{"compound": "cadmium chromium oxide (Cd2Cr2O5)", "space_group": "Ima2", "method": "PBE+U", "E_f [eV/atom]": -1.73}
{"compound": "Au3Cu5Sn8 intermetallic", "space_group": "P-3m1", "method": "GGA-PBEsol", "E_f [eV/atom]": -0.14}
{"compound": "fluorite-type PtSn2", "method": "PET-MAD-S 1.6 (machine-learned potential)", "E_f [eV/atom]": -0.44}
{"compound": "HfSiO4", "space_group": "R-3m", "method": "MACE-MPA-0 (machine-learned potential)", "E_f [eV/atom]": -3.20, "experiment": "HfSiO4 (I41/amd): formation enthalpy = -2050 kJ/mol (powder, 298 K, drop solution calorimetry)"}
{"compound": "murdochite-type Ni6MnO8", "space_group": "Fm-3m", "method": "GGA-PBEsol", "remark": "not the ground state; doubtful: it includes the strain energy of another functional's geometry", "E_f [eV/atom]": -0.85}
{"compound": "delafossite CuInO2", "space_group": "R-3m", "method": "r²SCAN", "E_f [eV/atom]": -1.33}
{"compound": "Ba3Ti2SnO9", "space_group": "Pmm2", "method": "LDA", "remark": "doubtful: it includes the strain energy of another functional's geometry", "E_f [eV/atom]": -3.14}
{"compound": "Cs2PbGeBr6", "space_group": "Fm-3m", "method": "GGA-PBEsol", "E_f [eV/atom]": -1.33}